Calculated properties

Within DFT-HSE06, tetragonal LaMn2Si2 in No. 139 (remark: doubtful) is found to have a volume of 20 Å³/atom. Measurements on it find a volume of 18.03 Å³/atom (diffraction).
monoclinic ScSb2Se2S2Br in No. 12 was studied in r2SCAN+D3(BJ), where its lowest optical phonon at the zone centre (negative if imaginary) equals 43.27 cm⁻¹.
monoclinic SnGe2SeTeS in No. 8 was studied in DFT-PBEsol, where its volume equals 24 Å³/atom.
trigonal SrCa2O3 in No. 164 was studied in rigid-ion Morse (force field) (remark: without LO-TO splitting), where its highest zone-center phonon equals 542 cm-1.
hexagonal KLuO2 in No. 194 was studied in TASK, where its hole mass (harmonic mean over directions) equals 1.420 m_e.
tetragonal Ni2AuIn in No. 123 was studied in DFT-PBEsol, where its formation energy equals -0.1 eV/atom.
Within GW (G0W0 from PBE), triclinic Ca4AsP11 in No. 1 (+2% biaxial strain parallel to (100), zero out-of-plane strain) is found to have a calculated band gap of 1.8 eV.
Within LDA (VWN), trigonal B2NP in No. 156 (remark: doubtful: the gap is so narrow that the bands may be inverted) is found to have an electron effective mass of 0.41 m_e.
orthorhombic Al4GeSiO10 in No. 38 was studied in SevenNet-0+D3(BJ) (machine-learned potential), where its formation energy equals -2.8 eV/atom.
Within DFT-PBEsol, rhombohedral CsKS in No. 166 is found to have an elastic constant C13 of 13.37 GPa, an elastic constant C33 of 25.23 GPa, an elastic constant C44 of 10.07 GPa, a Poisson's ratio (Hill average) of 0.303, a longitudinal speed of sound in a polycrystal of 3.035 km/s and a transverse speed of sound in a polycrystal of 1.612 km/s.
MgTiCu2 in P4/mmm was studied in DFT (LDA), where its density of states within about 0.2 eV of the Fermi level equals 0.811 states/eV per atom, its mean Fermi velocity equals 3.311 10⁵ m/s, its largest spin moment on one atom equals 0.000 μB and its spin polarisation near the Fermi level equals 10.79 %.
Within DFT-PBEsol, BaSrSeSO8 in P3m1 (-0.5% biaxial strain in the (10-10) plane) (remark: without LO-TO splitting) is found to have a highest zone-center phonon of 1138 cm-1.
BeCd3S2Te2 in R3m was studied in DFT-PBEsol, where its lowest optical phonon at the zone centre (negative if imaginary) equals 23.38 cm⁻¹.
Within DFT-PBEsol, orthorhombic LaAgSi2 in No. 63 is found to have a formation energy of -0.6 eV/atom.
Within DFT-r2SCAN, tetragonal RuRh2Zn in No. 123 is found to have a resistivity at 300 K of 11 μΩ cm.
tetragonal zinc orthogermanate in No. 122 (at 9 GPa) was studied in MACE-MPA-0 (machine-learned potential), where its volume equals 12 Å³/atom. Experiment gives Zn2GeO4 (R-3) at ambient pressure a volume of 13.41 Å³/atom (diffraction).
Within DFT-r2SCAN, MgAuPtAl in F-43m is found to have a density of states within about 0.2 eV of the Fermi level of 0.267 states/eV per atom, a mean Fermi velocity of 12.28 10⁵ m/s, a Drude plasma energy (mean over directions) of 8.258 eV and a resistivity times mean free path, ρλ (mean over directions) of 8.932 10⁻¹⁶ Ω m².
hexagonal BaSr5O6 in No. 189 was studied in MACE-MPA-0 (machine-learned potential), where its transverse speed of sound in a polycrystal equals 2.764 km/s and its elastic Debye temperature equals 348.1 K.
cubic TaRuAs in No. 216 was studied in HSE12s, where its calculated band gap equals 1.3 eV.
tetragonal Sr2Cu2ZnO2S2 in No. 139 was studied in DFT-HSE06, where its calculated smallest direct gap equals 2.422 eV.
Within DFT-PBEsol, cubic BaNbO3 (remark: without LO-TO splitting) is found to have a highest zone-center phonon of 540 cm-1.
Cs2PbBr4 in C2/m (-2% biaxial strain in the (010) plane) was studied in PET-OMat-S (machine-learned potential), where its volume equals 41 Å³/atom.
rhombohedral Mg2Hg2S3Se in No. 160 (under biaxial strain of -2% in the (11-20) plane) was studied in HISS, where its calculated smallest direct gap equals 1.473 eV, its energy relative to the unstrained cell equals 5.685 meV/atom and its mean in-plane stress, positive in tension equals -1.825 GPa.
tetragonal In2SbTe in No. 123 was studied in DFT-r2SCAN, where its density of states within about 0.2 eV of the Fermi level equals 0.328 states/eV per atom and its mean Fermi velocity equals 10.05 10⁵ m/s.